Computed values

When orthorhombic NbCuAl in Imma is calculated with GGA-PBEsol, the volume is 14.3 Å³ per atom.
We ran MACE-MPA-0 (machine-learned potential) on monoclinic Sc2CoGaGe in C2/m (-1.5% axial strain in the [100] direction) and found that its volume is 17.1 Å³ per atom.
When orthorhombic VPdPt in Fmm2 is calculated with r²SCAN, the volume is 14.3 Å³ per atom.
We ran rVV10 on monoclinic MgNi2Cl6 in C2/m and found that its volume is 20.8 Å³ per atom.
We ran PET-MAD-S 1.6+D3(BJ) (machine-learned potential) on monoclinic FrK2AgAu2Sb2 in C2/m and found that its volume is 32.1 Å³ per atom.
We ran PET-MAD-S 1.6 (machine-learned potential) on tetragonal CoNb6 in I4/mmm (+0.75% axial strain in the [001] direction) and found that its volume is 17.0 Å³ per atom.
When tetragonal Ta2TiNb12 in I4/m (-2.25% axial strain in the [001] direction) is calculated with HSE, the volume is 17.7 Å³ per atom.
When cubic MgPo (magnesium polonide) in F-43m is calculated with PET-MAD-S 1.6 (machine-learned potential), the volume is 36.6 Å³ per atom.
We ran SOGGA on Sn3SeTe2 in P-3m1 and found that its volume is 28.8 Å³ per atom.
When orthorhombic Mn2N (dimanganese nitride) in Pnnm (under biaxial strain of +1% in the (001) plane) is calculated with r²SCAN, the volume is 10.2 Å³ per atom.
We ran GGA-PBEsol on tetragonal ZrNiZnSi2 in I-4m2 and found that its volume is 14.1 Å³ per atom.
We ran GGA-PBEsol on tetragonal YCuZnGa2 in I4mm and found that its volume is 17.2 Å³ per atom.
When Mg3Cu2In2 in R-3m is calculated with r²SCAN, the volume is 19.0 Å³ per atom.
When monoclinic MgAgGaSe3 in Cm is calculated with GGA-PBEsol, the volume is 25.1 Å³ per atom.
When CaInAlSe4 in I-4 (+2% biaxial strain in the (100) plane) is calculated with HSE, the volume is 30.6 Å³ per atom.
When tetragonal ScPt2Hg in P4/mmm is calculated with GGA-PBEsol, the volume is 17.0 Å³ per atom.
When tetragonal Sc5Fe4Pd in P4/mmm is calculated with GGA-PBEsol, the volume is 15.2 Å³ per atom.
We ran SevenNet-0 (machine-learned potential) on rhombohedral Al5P2BiSb2 in R3m and found that its volume is 26.5 Å³ per atom.
When Nb4Ru5Ag in C2/m is calculated with PET-MAD-S 1.6 (machine-learned potential), the volume is 15.8 Å³ per atom.
When monoclinic HfTi3Se8 in C2/m (at 1.5 GPa) is calculated with PET-MAD-S 1.6 (machine-learned potential), the volume is 22.2 Å³ per atom.
When Cu2CdSiS4 (Pmn21) is measured, the volume is 19.24 Å³/atom (diffraction). When orthorhombic Cu2CdSiS4 in Ama2 is calculated with PET-OMat-S (machine-learned potential), the volume is 20.5 Å³ per atom.
When tetragonal W2FePt9 in P4/mmm is calculated with HSE, the volume is 15.1 Å³ per atom.
In the lab, PdF2 (P42/mnm) shows a volume of 13.64 Å³/atom (diffraction). When rutile-type palladium difluoride in P42/mnm is calculated with r²SCAN, the volume is 13.5 Å³ per atom.
When rhombohedral Ag5CoSn2 in R3m is calculated with PET-OMat-S (machine-learned potential), the volume is 18.3 Å³ per atom.
We ran PET-OMat-S (machine-learned potential) on cubic Ca3CdO in Pm-3m and found that its volume is 23.7 Å³ per atom.
When Y4PSe2O in P2/m is calculated with GGA-PBEsol, the volume is 20.4 Å³ per atom.
When orthorhombic Al3In3P2Bi3Sb in Pmm2 is calculated with GGA-PBEsol, the volume is 29.8 Å³ per atom.
When SnV2S6 in C2/m (no spin) is calculated with r2SCAN+D3(BJ), the volume is 19.3 Å³ per atom.
In the lab, unstrained CdS (F-43m) shows a volume of 24.81 Å³/atom (diffraction). When zinc-blende cadmium monosulfide in F-43m (+1% axial strain in the [110] direction) is calculated with HSE, the volume is 25.6 Å³ per atom.
Measurements on MgTiO3 (R-3) find a volume of 10.25 Å³/atom (diffraction). We ran GGA-PBEsol on orthorhombic perovskite MgTiO3 in Pnma and found that its volume is 9.8 Å³ per atom.
We ran MACE-MPA-0 (machine-learned potential) on trigonal Zr3Pd4In2 in P-3m1 (at 3 GPa) and found that its volume is 18.3 Å³ per atom.
We ran r2SCAN+rVV10 on trigonal ZrTiSnSe6 in P3m1 and found that its volume is 24.8 Å³ per atom.